Computed values

With DFT-r2SCAN, we obtain for Pd₂MnAl (space group P4/mmm, #123) a volume per atom of 14.6 Å³ per atom.
With r2SCAN+rVV10, we obtain for C₂H₅N₅ (space group P2₁/c, #14) a volume per atom of 8.3 Å³ per atom. In the lab, it shows a volume of 8.71 Å³/atom (293 K, diffraction).
Calculations on Sc4As3P (space group Cmmm) with DFT-r2SCAN yield a volume per atom of 20.1 Å³ per atom.
With DFT-r2SCAN, we obtain for K₉Eu₃Si₁₂O₃₂F₂ (space group P1̄, #2) a volume per atom of 15.3 Å³ per atom. When it is measured, the volume is 15.32 Å³/atom (296 K, diffraction).
With r2SCAN+rVV10, we obtain for Na₂PaU₂S₆ (space group C2/m, #12) a volume per atom of 25.3 Å³ per atom.
With DFT-r2SCAN, we obtain for TiNbB4 (space group I-4m2) a volume per atom of 8.8 Å³ per atom.
Calculations on Sc₃PtAg₂ (space group Cmmm, #65) with DFT-r2SCAN yield a volume per atom of 19.1 Å³ per atom.
Calculations on Tl2Pm2US6 (space group C2/m) with r2SCAN+rVV10 yield a volume per atom of 29.2 Å³ per atom.